Simulation summary

Formula & Space group & Case & experimental value & Functional & Remark & Result \\
\hline
SiC & P6$_3$/mmc & - & - & SCAN & - & density of states within about 0.2 eV of the Fermi energy 0.100 states/eV per atom \\
HfSi$_3$C$_2$Ge$_2$ & Cmm2 & - & - & PET-MAD-S 1.6 (machine-learned potential) & - & ΔE$_f$ 0.14 eV per atom \\
WSnS4 & Pmma & -0.5% uniaxial strain along [010] & - & PBE+D3(BJ) & - & longest S–X distance (X = first-shell neighbor) 2.430 angstrom; average Poisson strain 0.077 % \\
Cd$_4$Ni$_4$Eu & P6$_3$/mmc & - & - & PBE+U & - & magnetic moment 0.78 μB per atom \\
SrAl4 & I4/mmm & -3% uniaxial strain along [001] & - & PET-MAD-S 1.6 (machine-learned potential) & - & volume per atom 21.9 Å³/atom \\
WSSe & P3m1 & +2.4% biaxial strain in the (0001) plane & - & SevenNet-0+D3(BJ) (machine-learned potential) & - & volume per atom 19.4 Å³/atom \\
Nb2CGa MAX phase & P63/mmc & - & - & LDA & - & density of states within about 0.2 eV of the Fermi energy 0.443 states/eV per atom \\
Ta3Nb4N7 & C2/m & - & - & r2SCAN & doubtful: it includes the strain energy of another functional's geometry & ΔE$_f$ -1.11 eV per atom \\
TaS$_2$ & - & two-dimensional (2D) nanosheet, biaxial in-plane strain ε = +2% & - & SevenNet-0 (machine-learned potential) & - & elastic strain energy 6.793 meV atom⁻¹; avg. in-plane σ$_{2D}$ (tension > 0) 1.563 N/m \\
Al$_2$Pt & I4/mmm & under biaxial strain of -2% in the (001) plane & - & EAM (force field) & - & elastic strain energy 4.657 meV atom⁻¹; average in-plane stress (tensile positive) -2.268 GPa \\
HgPSe$_3$ & C2/m & under biaxial strain of +2% in the (001) plane & unstrained HgPSe3 (C2/c): volume = 25.06 Å³/atom (diffraction) & PET-MAD-S 1.6+D3(BJ) (machine-learned potential) & - & volume per atom 26.0 Å³/atom \\
ZnMgO$_2$ & R$\bar{3}$m & (0001)-plane biaxial strain: -4.5%, cell clamped out of plane & - & PBEsol & - & lowest optical phonon frequency at Γ (imaginary shown as negative) 198.4 cm⁻¹; orientationally averaged electronic relative permittivity ε$_r$,∞ 3.843 \\